First-principles data

tetragonal Ba122, (100) surface, 5.9 Å thick film | r²SCAN+rVV10 (remark: doubtful) | work function: 3.29 eV; vs measured: BaFe2As2 (122-type iron arsenide, I4/mmm): work function 1.8 eV ((001) face, photoemission spectroscopy)